First-principles data

Within DFT (r2SCAN), ErSF (P4/nmm) is found to have an electronic permittivity by r2SCAN of 5.37. Hg3SeS2 (C2) was studied in DFT (r2SCAN), where its electronic permittivity by r2SCAN equals 7.28. Within DFT (r2SCAN), GaTiTaO6 (P4_2nm) is found to have an electronic permittivity by r2SCAN of 5.45. CaAs2O6 (P-31m) was studied in DFT (r2SCAN), where its electronic permittivity by r2SCAN equals 3.36. Within DFT (r2SCAN), Sc3GaO6 (Ia-3) is found to have an electronic permittivity by r2SCAN of 4.23. β-NaFeO2-type ZnGeN2 was studied in DFT (r2SCAN), where its electronic permittivity by r2SCAN equals 5.52. Within DFT (r2SCAN), BaGa4O7 (C2/c) is found to have an electronic permittivity by r2SCAN of 3.15. Within DFT (r2SCAN), CuGa2AsTe2 (I-4m2) is found to have an electronic permittivity by r2SCAN of 12.34. Mg2CdZnSe4 (I-42m) was studied in DFT (r2SCAN), where its electronic permittivity by r2SCAN equals 5.21. LuCuS2 (P3m1) was studied in DFT (r2SCAN), where its electronic permittivity by r2SCAN equals 7.47. Within DFT (r2SCAN), YInO3 (P63cm) is found to have an electronic permittivity by r2SCAN of 4.05. Within DFT (r2SCAN), CuGa3P2Se2 (P-4m2) is found to have an electronic permittivity by r2SCAN of 9.42. Sc6MoO12 (R-3) was studied in DFT (r2SCAN), where its electronic permittivity by r2SCAN equals 5.12. Within DFT (r2SCAN), Cd2Si2As3P (C2) is found to have an electronic permittivity by r2SCAN of 10.81. Bi2O2Se (I4/mmm) was studied in DFT (r2SCAN), where its electronic permittivity by r2SCAN equals 10.90. In the lab, Bi2O2Se (I4/mmm) shows an electronic permittivity of 13.3 (single crystal, in the basal plane, infrared reflectivity fit). KYP2O7 (P2_1/m) was studied in DFT (r2SCAN), where its electronic permittivity by r2SCAN equals 2.47.